Within r2SCAN+U+rVV10, FeO(OH)·H2O in Cmc21 is found to have a maximum local magnetic moment of 3.84 μB, a magnetisation μ_0M of 0.00 T and an energy change from FM to the most stable non-FM ordering of -186 meV per magnetic atom.
Within HSE06 hybrid DFT, TlFeO(CO3) in Pnma is found to have a maximum local magnetic moment of 3.87 μB, a magnetisation μ_0M of 0.00 T and an energy change from FM to the most stable non-FM ordering of -100 meV per magnetic atom.
LiRuO3 in R3c was studied in r2SCAN meta-GGA, where its maximum local magnetic moment equals 1.49 μB and its magnetisation μ_0M equals 0.71 T.
ScTiO3 in #148 was studied in r2SCAN meta-GGA (remark: the magnetic order is undecided), where its maximum local magnetic moment equals 0.61 μB, its magnetisation μ_0M equals 0.21 T and its energy change from FM to the most stable non-FM ordering equals 1 meV per magnetic atom.
NiMoN2 in #194 was studied in r2SCAN meta-GGA, where its maximum local magnetic moment equals 1.37 μB, its magnetisation μ_0M equals 0.00 T, its spin polarization ratio at the Fermi energy (absolute value) equals 0.00 % and its energy change from FM to the most stable non-FM ordering equals -113.7 meV per magnetic atom.
Within r2SCAN+rVV10, Co3TiS5 in C2/m (remark: the magnetic order is undecided) is found to have a maximum local magnetic moment of 2.04 μB, a magnetisation μ_0M of 0.05 T, a spin polarization ratio at the Fermi energy (absolute value) of 22 % and an energy change from FM to the most stable non-FM ordering of -51 meV per magnetic atom.
Within r2SCAN+U, CuFeO2 in #38 is found to have a maximum local magnetic moment of 3.76 μB, a magnetisation μ_0M of 0.00 T and an energy change from FM to the most stable non-FM ordering of -121 meV per magnetic atom. In experiments on CuFeO2 (delafosite, R-3m), the ordered moment is 4.4 μB (for Fe). In experiments on CuFeO2 (delafossite, rhombohedral, R-3m), the saturation moment per atom is 1.25 μB (powder, in a saturating field, 8 K, pulsed-field magnetization).
Co3AuO6 in #10 was studied in HSE06 hybrid DFT, where its maximum local magnetic moment equals 2.89 μB, its magnetisation μ_0M equals 0.00 T and its energy change from FM to the most stable non-FM ordering equals -141 meV per magnetic atom.
Co2Ru5 in #63 was studied in r2SCAN meta-GGA (remark: the magnetic order is undecided), where its maximum local magnetic moment equals 2.10 μB and its magnetisation μ_0M equals 0.51 T.
Within r2SCAN meta-GGA, Cu3ZrO4 in #2 is found to have a maximum local magnetic moment of 0.60 μB, a magnetisation μ_0M of 0.00 T, a spin polarization ratio at the Fermi energy (absolute value) of 0.00 % and an energy change from FM to the most stable non-FM ordering of -40 meV per magnetic atom.
Within r2SCAN meta-GGA, MgFe4Al2Si in P4/mmm is found to have a maximum local magnetic moment of 2.53 μB, a magnetisation μ_0M of 0.00 T, a spin polarization ratio at the Fermi energy (absolute value) of 0.00 % and an energy change from FM to the most stable non-FM ordering of -112 meV per magnetic atom.
Mg2MnSnO6 in #148 was studied in r2SCAN+U+rVV10, where its maximum local magnetic moment equals 2.64 μB, its magnetisation μ_0M equals 0.00 T and its energy change from FM to the most stable non-FM ordering equals -1 meV per magnetic atom.